Calculations on Pt substituting for Ti in rhombohedral BaTiO3 (space group R3m) (1 in 9) with MS1 (remark: doubtful: it includes the strain energy of another functional's geometry) yield a substitution energy of 8.18 eV.
Calculations on Zr substituting for Ti in Ti3IrPdIn3 (space group P-6) (1 in 9) with DFT-LDA (remark: doubtful: it includes the strain energy of another functional's geometry) yield a substitution energy of -0.17 eV.
With r²SCAN, we obtain for a neutral Ge-site vacancy (V$_\text{Ge}$) (site 2 of 11) in monoclinic Sn$_{2}$Ge$_{11}$Si$_{3}$ (space group Pm, #6) (32-atom supercell, referenced to the pure elements) (remark: doubtful: a label or description may not fit the structure that was computed) a defect formation enthalpy ΔH$_{f}$ of 1.88 eV.
Calculations on a neutral Si-site vacancy (V$_\text{Si}$) (site 4 of 5) in monoclinic SnSi$_{5}$CGe$_{5}$ (space group Cm, #8) (36-atom supercell) with HSE yield a density of states within about 0.4 eV of the Fermi energy of 0.155 states/eV per atom.
Calculations on a (101)-oriented surface of tetragonal strontium manganese antimonide (SrMnSb$_{2}$) (space group P4/nmm, #129) (12.2 Å thick) with DFT-LDA (remark: not the ground state) yield a total magnetic moment per atom of 0.65 μB per atom.
With SG4, we obtain for AgGaSe2 (space group C2/m) a mean atomic volume of 19.4 Å^3/atom. As measured, AgGaSe2 (I-42d) has a volume of 24.26 Å³/atom (diffraction).
With HSE, we obtain for the (001) surface of Ca2ScO3 (space group Immm) (19.7 Å film) a calculated energy band gap of 0.00 eV.
Calculations on orthorhombic Pt-Pd-Co compound Pt$_{5}$PdCo$_{6}$ (space group Immm, #71) with GGA-PBEsol yield a total magnetic moment per atom of 1.11 μB per atom.